When a neutral silver vacancy in Ag1 Ni4 Zr1 (#216) (24-atom supercell, elemental reference states) is calculated with PET-OMat-S (machine-learned potential), the E_form is 1.69 eV.
We ran r²SCAN on Co2AgCu (Cm) and found that its density of states within about 0.4 eV of the Fermi energy is 0.588 states/eV per atom, its spin polarisation near the Fermi level is -56.52 % and its largest atomic spin magnetic moment is 1.967 μ_B.
When a neutral Te-on-Pb antisite (next to 3 Se and 3 Te) in Pb4SSeTe2 (R-3m) (32-atom cell, from the pure elements) is calculated with MS-B86bl (remark: doubtful: it includes the strain energy of another functional's geometry), the E_form is 1.92 eV.
When a neutral tin vacancy (5-fold site) in Bi1 Mg4 Sn3 Sr2 (#115) (30 atoms per supercell) is calculated with r²SCAN, the average outward displacement of the defect's nearest neighbors is -0.513 Å and the displacement d_max of the most displaced host atom is 2.297 Å.
We ran rev-vdW-DF2+U on tetragonal spinel GeCu2O4 (remark: not the ground state) and found that its largest atomic spin magnetic moment is 0.698 μ_B. In experiments on GeCu2O4 (I41/amd), the ordered moment is 0.89 μB (for Cu, roughly, at 2 K, by neutron diffraction, on a powder).
We ran r²SCAN on a substitutional germanium impurity at the gallium site in Ga1 Mg2 N4 P1 (#31) (1-in-4 replacement) and found that its lattice parameter a is 6.276 Å, its lattice constant b is 5.604 Å, its c-axis lattice parameter is 5.045 Å, its ⟨d_NN⟩ (dopant site, 4-fold coordination) is 2.041 Å and its relative change in volume per atom is 1.019 %.
We ran TASK on a substitutional aluminum impurity at the germanium site in Cl4 Cs2 F2 Ge1 (#139) (1-in-4 replacement) (remark: doubtful) and found that its net μ_spin per cell is 0.272 μ_B and its largest atomic spin magnetic moment is 0.067 μ_B.
We ran LDA on a neutral Tl interstitial in La5Tl3 (C2/c) (32-atom cell, Tl-rich) (remark: doubtful: it includes the strain energy of another functional's geometry) and found that its E_form is 0.65 eV.
We ran r2SCAN+rVV10 on a substitutional cadmium impurity at the titanium site (site 1 of 2) in La2 O9 Si1 Ti2 (#12) (1-in-4 replacement) (remark: doubtful: it includes the strain energy of another functional's geometry) and found that its substitution energy is 10.51 eV.
We ran PBEsol+DMFT on Co1 Fe5 Ni4 (#83) and found that its largest lasting magnetic moment of any d shell in the paramagnetic regime is 2.220 μ_B and its largest unscreened (instantaneous) d-shell local moment is 2.577 μ_B.
We ran GGA-PBEsol on Ru substituting for Fe in FeIr2 (P-3m1) (1 in 9) and found that its substitution energy is 0.18 eV.
We ran r2SCAN+D3(BJ) on Hf1 Pt4 S2 Se8 (#164) and found that its lattice parameter a is 3.688 Å and its c-axis lattice parameter is 27.40 Å.
We ran r2SCAN+rVV10 on Ni1 Ru1 Si2 Ta2 (#160) and found that its harmonic average of the effective mass of holes over crystal directions is 0.658 m_e.
When Mg1 O4 Ru1 (#30) is calculated with LDA, the density of states within about 0.4 eV of the Fermi energy is 0.632 states/eV per atom.
We ran r²SCAN on Cd1 Mg2 Se2 Te1 (#36) and found that its electron band mass is 0.19 m_e.
When a neutral mercury-on-zinc antisite defect (next to 3 S and 1 Se) in Hg1 S1 Se2 Zn2 (#156) (24-atom supercell, elemental reference states) is calculated with HSE, the E_form is 1.16 eV.
When Ag4 Cu1 S2(0001) surface (#166) (7.1 Å slab) is calculated with vdW-DF3-opt2 (remark: doubtful: it includes the strain energy of another functional's geometry), the γ_surf is 0.30 J/m2.
When Sc1 Ti3(001) surface (#63) (9.3 Å slab) is calculated with GGA-PBEsol, the theoretical electronic band gap is 0.00 eV.
We ran LDA on As2 Ba1 Mg2(100) surface (#139) (12.9 Å slab) (remark: doubtful: it includes the strain energy of another functional's geometry) and found that its γ_surf is 1.01 J/m2.
When the (110) surface of YRhPdZn (F-43m) (9.1 Å film) is calculated with LDA, the theoretical electronic band gap is 0.00 eV.
We ran r²SCAN on a neutral cobalt-on-niobium antisite defect in Heusler NbCo2Al (#225) (32-atom supercell, elemental reference states) and found that its E_form is 1.61 eV.
When a substitutional bismuth impurity at the copper site in wurtz-stannite Cu2CdSiS4 (12.5% Bi doping) is calculated with HSE, the lattice parameter a is 7.602 Å, the lattice constant b is 6.640 Å, the c-axis lattice parameter is 6.472 Å, the ⟨d_NN⟩ (dopant site, 4-fold coordination) is 2.752 Å and the relative change in volume per atom is 4.748 %.
We ran HSE on C2 Mo1 U1 (#62) (remark: doubtful: it includes the strain energy of another functional's geometry) and found that its ΔE_f is -0.42 eV atom⁻¹.
We ran PET-OMat-S+D3(BJ) (machine-learned potential) on S2 Te1 (#5) (remark: doubtful: it relaxed to a cell whose proportions differ from the given one's by over 8%) and found that its mean atomic volume is 24.7 Å³ per atom.